Calculated properties

| Crystal | Symmetry | System | experimental value | Theory | Remark | Result |
|---|---|---|---|---|---|---|
| intermetallic CaLiGa₃ | I4̄m2, No. 119 | -3% [100] uniaxial strain | - | HSE06 hybrid DFT | - | calculated Eg 0.00 eV |
| intermetallic Hf₂Co₃Ni₄ | C2/m, No. 12 | (010)-plane biaxial strain: -2.4%, cell clamped out of plane | - | SevenNet-l3i5 (machine-learned potential) | - | elastic strain energy 20.18 meV/atom; direction-averaged in-plane stress σip (positive for tension) -11.22 GPa |
| intermetallic Ti₄TaAl₅ | P4/mmm, No. 123 | - | - | SCAN | - | atomic volume 16.0 Å3/atom |
| MgLa₂GeO₆ | R3̄, No. 148 | (0001)-plane biaxial strain: -3%, cell clamped out of plane | - | r2SCAN meta-GGA | doubtful | directionally averaged hole effective mass (harmonic mean) 1.695 m₀ |
| ordered Hf₀.₅Ti₀.₅O₂ | P4̄2₁m, No. 113 | (001)-plane biaxial strain: +1.6%, cell clamped out of plane | - | DFT (PBEsol) | - | mean nearest-neighbour distance 1.976 Å; min. Ti–1NN distance 1.935 Å; distance from titanium to the furthest atom in its first coordination sphere 2.051 Å |
| rhombohedral chromium trichloride | R3̄, No. 148 | - | optical gap = 1.76 eV (single crystal, low-temperature absorbance) | HSE06 hybrid DFT | - | calculated Eg 3.90 eV |
| C₂H₈CdN₂O₄Te₂ | P2₁/c, No. 14 | at 8 GPa | - | r²SCAN+rVV10 | - | volumetric mass density 4.055 g/cm3; mean nearest-neighbour distance 1.192 Å; average distance from the Cd site to its 6 nearest neighbors 2.308 Å |
| nickel zirconium oxide (NiZrO₃) | R3̄, No. 148 | - | - | DFT (PBEsol) | - | lowest zone-center optical phonon frequency (negative if imaginary) 164.0 cm^-1 |